Simulation summary

When Ta7Zn6 in R-3m is calculated with PET-OMAD-S (machine-learned potential), the minimum optical phonon frequency ω_min at the Γ point (imaginary modes negative) is 70.19 cm-1.

In experiments on SO2 (Aea2), the refractive index is 1.48 (film, at 670 nm, 85 K, two-angle laser interferometry). When SO2 in P42/mbc is calculated with rev-vdW-DF2, the photon energy at which the absorption coefficient reaches 10 μm⁻¹ is 4.470 eV, the optical reflectance for 589 nm light is 11.33 %, the refractive index at a wavelength of 589 nm is 2.015, the extinction coefficient at 589 nm is 0.000, the refractive index at a wavelength of 193 nm is 1.921 and the extinction coefficient at 193 nm is 1.303.

When LuIn4 in P21/m is calculated with DFT-PBEsol, the density is 8.896 g/cm^3, the mean nearest-neighbour distance is 3.140 Å, the a is 4.416 Å, the b lattice parameter is 4.485 Å, the cell length c is 12.12 Å and the β angle of the conventional unit cell is 99.40 deg.

When YCuS2 in Pnma is calculated with SevenNet-l3i5 (machine-learned potential), the relative total energy (C2/m phase taken as zero) is 3.85 meV atom⁻¹.

Experiment gives BaCrO4 (Pnma) a volume of 15.38 Å³/atom (diffraction). When BaCrO4 in Pnma is calculated with PET-OMAD-S (machine-learned potential), the V/N is 15.1 Å^3/atom.

When MoAl4 in I4/m is calculated with hybrid DFT (HSE06), the density of states within about 0.2 eV of the Fermi energy is 0.390 states/eV per atom.

Experiment gives PuPt (Cmcm) a saturation moment per atom of 0.11 μB (magnetisation). We ran DFT (LDA) on PuPt in Pm-3m and found that its magnetization M is 2.64 μB per atom.

When LaMn2Sn2 in I4/mmm is calculated with hybrid DFT (HSE06), the magnetization M is 0.00 μB per atom.

When BaSrMnZn2As2O2 in I4mm ((001) in-plane biaxial strain of +0.5%) is calculated with DFT (r2SCAN), the density of states within about 0.2 eV of the Fermi energy is 0.057 states/eV per atom, the spin polarization ratio near the Fermi energy is 40.68 %, the maximum site-projected spin moment is 4.351 μB, the strain energy is 0.514 meV atom⁻¹ and the average in-plane stress (tensile positive) is 0.921 GPa.

When Ga6AsSb5 in Pmm2 is calculated with DFT (r2SCAN) (remark: doubtful: the gap is so narrow that the bands may be inverted), the effective mass of electrons is 0.02 m0.

Experiment gives PtSn (B8_1, P63/mmc) a band gap of 0 eV (a metal, no gap). When PtSn in Pm-3m is calculated with hybrid DFT (HSE06), the calculated electronic band gap is 0.00 eV.

When a 2D slab of ScGeBiTe4 (ε_biax = +1% in plane) is calculated with HSEsol (remark: doubtful), the valence band maximum below the vacuum level is 6.27 eV.

When Cs2FeSe2 in Ibam is calculated with HISS, the maximum site-projected spin moment is 3.674 μB.

We ran LAK on Nb2C in P-3m1 and found that its density of states within about 0.2 eV of the Fermi energy is 0.282 states/eV per atom and its mean carrier speed at the Fermi energy is 3.764 10⁵ m/s.

We ran rev-vdW-DF2 on YInSe3 in R3m and found that its E_form is -1.19 eV/atom.

We ran DFT (r2SCAN) on LaScRh2Te2 in P-4m2 and found that its V/N is 23.2 Å^3/atom.